1. SrAuSi in P-6m2: SevenNet-l3i5 (machine-learned potential) elastic constant C44 21.37 GPa, Poisson's ratio (Hill average) 0.342, longitudinal speed of sound in a polycrystal 3.572 km/s, transverse speed of sound in a polycrystal 1.753 km/s, elastic Debye temperature 199.9 K
2. PdCd4Au2 in P-4m2: PET-MAD-S 1.6 (machine-learned potential) elastic constant C44 24.47 GPa, highest zone-centre vibration of the computed cell 157.7 cm⁻¹, Poisson's ratio (Hill average) 0.397
3. Hf3Zr3MnInBi in #174, 1/1 superlattice: MACE-MPA-0 (machine-learned potential) (remark: doubtful: it relaxed to a cell whose proportions differ from the given one's by over 8%) elastic constant C44 62.27 GPa, highest zone-centre vibration of the computed cell 223.1 cm⁻¹, Poisson's ratio (Hill average) 0.309, longitudinal speed of sound in a polycrystal 3.992 km/s, transverse speed of sound in a polycrystal 2.097 km/s, elastic Debye temperature 250.0 K
4. CuAgAl2O4 in #166, 1/1 superlattice: PBEsol elastic constant C44 28.60 GPa, Poisson's ratio (Hill average) 0.318
5. FeCoNi2 in #123: PET-OMat-S (machine-learned potential) elastic constant C44 131.9 GPa, highest zone-centre vibration of the computed cell 277.5 cm⁻¹, Poisson's ratio (Hill average) 0.290
6. SrCaAg2P2 in #164: PET-OMAD-S (machine-learned potential) elastic constant C44 33.34 GPa, highest zone-centre vibration of the computed cell 264.3 cm⁻¹, Poisson's ratio (Hill average) 0.251, longitudinal speed of sound in a polycrystal 4.602 km/s, transverse speed of sound in a polycrystal 2.653 km/s, elastic Debye temperature 316.5 K
7. Pd2Te in #194: PET-MAD-S 1.6 (machine-learned potential) elastic constant C44 39.99 GPa, Poisson's ratio (Hill average) 0.421, longitudinal speed of sound in a polycrystal 3.779 km/s, transverse speed of sound in a polycrystal 1.394 km/s, elastic Debye temperature 174.4 K
8. Cu2SnBi in #187: PET-MAD-S 1.6 (machine-learned potential) elastic constant C44 35.81 GPa, highest zone-centre vibration of the computed cell 207.3 cm⁻¹, Poisson's ratio (Hill average) 0.323, longitudinal speed of sound in a polycrystal 3.625 km/s, transverse speed of sound in a polycrystal 1.855 km/s, elastic Debye temperature 227.9 K
9. MoCoIr2 in #123: MACE-MPA-0 (machine-learned potential) elastic constant C44 194.6 GPa, highest zone-centre vibration of the computed cell 186.0 cm⁻¹, Poisson's ratio (Hill average) 0.255, longitudinal speed of sound in a polycrystal 5.908 km/s, transverse speed of sound in a polycrystal 3.390 km/s, elastic Debye temperature 468.0 K
10. FeCo4ZnGa2 in P4/mmm: SevenNet-l3i5 (machine-learned potential) elastic constant C44 102.7 GPa, highest zone-centre vibration of the computed cell 281.1 cm⁻¹, Poisson's ratio (Hill average) 0.365, longitudinal speed of sound in a polycrystal 5.348 km/s, transverse speed of sound in a polycrystal 2.467 km/s, elastic Debye temperature 362.8 K
11. LiSmTe2 in R-3m: SevenNet-l3i5 (machine-learned potential) elastic constant C44 9.38 GPa, highest zone-centre vibration of the computed cell 193.0 cm⁻¹, Poisson's ratio (Hill average) 0.327, longitudinal speed of sound in a polycrystal 2.968 km/s, transverse speed of sound in a polycrystal 1.506 km/s, elastic Debye temperature 162.5 K
12. Ni2MnFe in #123, 1/1 superlattice: PET-OMat-S (machine-learned potential) (remark: not the ground state) elastic constant C44 119.8 GPa, Poisson's ratio (Hill average) 0.197, longitudinal speed of sound in a polycrystal 4.698 km/s, transverse speed of sound in a polycrystal 2.887 km/s, elastic Debye temperature 423.7 K
13. ZrSnSe4 in #82: PET-OMat-S (machine-learned potential) (remark: doubtful: it relaxed to a cell whose proportions differ from the given one's by over 8%) elastic constant C44 7.80 GPa, Poisson's ratio (Hill average) 0.243, longitudinal speed of sound in a polycrystal 1.908 km/s, transverse speed of sound in a polycrystal 1.111 km/s, elastic Debye temperature 112.4 K
14. KNaCu2Se2 in P-3m1: PBEsol elastic constant C44 16.31 GPa, highest zone-centre vibration of the computed cell 205.4 cm⁻¹, Poisson's ratio (Hill average) 0.258, longitudinal speed of sound in a polycrystal 4.109 km/s, transverse speed of sound in a polycrystal 2.348 km/s, elastic Debye temperature 278.9 K
15. NbAs in #109: HSE06 elastic constant C44 89.89 GPa, Poisson's ratio (Hill average) 0.272, longitudinal speed of sound in a polycrystal 6.224 km/s, transverse speed of sound in a polycrystal 3.484 km/s, elastic Debye temperature 446.9 K [measured: Debye temperature 450 K (Weyl semimetal phase, single crystal, calorimetric, thermal relaxation calorimetry)]
16. RbAlAsH in #160: PET-MAD-S 1.6+D3(BJ) (machine-learned potential) elastic constant C44 24.71 GPa, highest zone-centre vibration of the computed cell 1639 cm⁻¹, Poisson's ratio (Hill average) 0.213, longitudinal speed of sound in a polycrystal 4.601 km/s, transverse speed of sound in a polycrystal 2.777 km/s, elastic Debye temperature 322.8 K
17. MgCdTeSe in #123, 1/1 superlattice: PET-OMAD-S (machine-learned potential) elastic constant C44 24.84 GPa, highest zone-centre vibration of the computed cell 201.2 cm⁻¹, Poisson's ratio (Hill average) 0.284, longitudinal speed of sound in a polycrystal 4.109 km/s, transverse speed of sound in a polycrystal 2.256 km/s, elastic Debye temperature 259.5 K
18. MgNb2C in #166: PET-MAD-S 1.6 (machine-learned potential) elastic constant C44 56.63 GPa, highest zone-centre vibration of the computed cell 647.5 cm⁻¹, Poisson's ratio (Hill average) 0.273, longitudinal speed of sound in a polycrystal 6.536 km/s, transverse speed of sound in a polycrystal 3.650 km/s, elastic Debye temperature 486.2 K
19. TiNi2Al2 in R3m: EAM (force field) elastic constant C44 31.53 GPa, highest zone-centre vibration of the computed cell 285.6 cm⁻¹, Poisson's ratio (Hill average) 0.325, longitudinal speed of sound in a polycrystal 5.242 km/s, transverse speed of sound in a polycrystal 2.670 km/s, elastic Debye temperature 362.9 K
20. Nb2SiB in #194: MACE-MPA-0 (machine-learned potential) elastic constant C44 127.2 GPa, highest zone-centre vibration of the computed cell 447.4 cm⁻¹, Poisson's ratio (Hill average) 0.277, longitudinal speed of sound in a polycrystal 6.043 km/s, transverse speed of sound in a polycrystal 3.357 km/s, elastic Debye temperature 456.9 K
21. Ba2Sr2SbBiO in #107, 1/1 superlattice: MACE-MPA-0 (machine-learned potential) elastic constant C44 18.03 GPa, highest zone-centre vibration of the computed cell 260.1 cm⁻¹, Poisson's ratio (Hill average) 0.249, longitudinal speed of sound in a polycrystal 3.283 km/s, transverse speed of sound in a polycrystal 1.898 km/s, elastic Debye temperature 190.6 K
22. InBiTe2 in #166: BLYP elastic constant C44 15.39 GPa, Poisson's ratio (Hill average) 0.218, longitudinal speed of sound in a polycrystal 2.548 km/s, transverse speed of sound in a polycrystal 1.529 km/s, elastic Debye temperature 148.7 K
23. MoSi2-type Cr2Al: PBEsol elastic constant C44 87.98 GPa, Poisson's ratio (Hill average) 0.279, longitudinal speed of sound in a polycrystal 7.536 km/s, transverse speed of sound in a polycrystal 4.171 km/s, elastic Debye temperature 600.9 K
24. TiNbIr2SiGe in P-6m2, 2 + 2 superlattice: PBEsol elastic constant C44 80.57 GPa, Poisson's ratio (Hill average) 0.320, longitudinal speed of sound in a polycrystal 5.543 km/s, transverse speed of sound in a polycrystal 2.854 km/s, elastic Debye temperature 388.7 K
25. Hg3ZnSe2Te2 in #156: WC elastic constant C44 12.41 GPa, highest zone-centre vibration of the computed cell 210.8 cm⁻¹, Poisson's ratio (Hill average) 0.361, longitudinal speed of sound in a polycrystal 3.008 km/s, transverse speed of sound in a polycrystal 1.402 km/s, elastic Debye temperature 151.2 K
26. KBaSb in #194: PET-OMAD-S+D3(BJ) (machine-learned potential) elastic constant C44 18.56 GPa, Poisson's ratio (Hill average) 0.253, longitudinal speed of sound in a polycrystal 3.238 km/s, transverse speed of sound in a polycrystal 1.862 km/s, elastic Debye temperature 187.9 K
27. CrWNi6 in #123, 1/1 superlattice: PET-OMat-S (machine-learned potential) elastic constant C44 135.4 GPa, Poisson's ratio (Hill average) 0.316, longitudinal speed of sound in a polycrystal 5.559 km/s, transverse speed of sound in a polycrystal 2.885 km/s, elastic Debye temperature 425.1 K
28. ordered Hf0.5Ti0.5Ir in #123, 1/1 superlattice: SevenNet-l3i5 (machine-learned potential) elastic constant C44 65.42 GPa, Poisson's ratio (Hill average) 0.393, longitudinal speed of sound in a polycrystal 4.205 km/s, transverse speed of sound in a polycrystal 1.767 km/s, elastic Debye temperature 234.5 K
29. CsRbAgCuTe2 in #187, 2/2 superlattice: PET-MAD-S 1.6 (machine-learned potential) elastic constant C44 13.09 GPa, Poisson's ratio (Hill average) 0.252, longitudinal speed of sound in a polycrystal 3.054 km/s, transverse speed of sound in a polycrystal 1.759 km/s, elastic Debye temperature 178.8 K
30. Sc3Pt2 in #164: PET-MAD-S 1.6 (machine-learned potential) elastic constant C44 51.38 GPa, Poisson's ratio (Hill average) 0.332, longitudinal speed of sound in a polycrystal 4.356 km/s, transverse speed of sound in a polycrystal 2.187 km/s, elastic Debye temperature 267.7 K
31. MoNi3 in #221: PBEsol elastic constant C44 107.3 GPa, largest spin moment on one atom 0.772 μB, Poisson's ratio (Hill average) 0.348, longitudinal speed of sound in a polycrystal 6.058 km/s, transverse speed of sound in a polycrystal 2.926 km/s, elastic Debye temperature 432.5 K
32. KCuC2 in #123: PET-MAD-S 1.6+D3(BJ) (machine-learned potential) elastic constant C44 1.80 GPa, highest zone-centre vibration of the computed cell 1947 cm⁻¹, Poisson's ratio (Hill average) 0.289